DFT results

When rhombohedral TiSi6C7 (R3m) (+1.5% [0001] uniaxial strain) is calculated with DFT (PBEsol), the average lateral strain is -0.183 %. In the lab, unstrained ZrO2 (tetragonal, P42/nmc) shows a highest zone-centre phonon of 648 cm⁻¹ (powder, Raman spectroscopy). When tetragonal ZrO2 ((001)-plane biaxial strain: +2%, cell clamped out of plane) is calculated with DFT (PBE) (remark: without LO-TO splitting), the highest Γ-point phonon frequency is 594 cm^-1. Measurements on unstrained Se (P3221) find a smallest direct gap of 1.95 eV (at an unstated temperature). We ran HSE06@PBE on trigonal Se (P3221) ((0001) in-plane biaxial strain of -1.6%) and found that its computed smallest direct gap is 0.870 eV. We ran PBEsol+D3 on cubic K6NCl3 (Fm-3m) (remark: without LO-TO splitting) and found that its highest Γ-point phonon frequency is 349 cm^-1.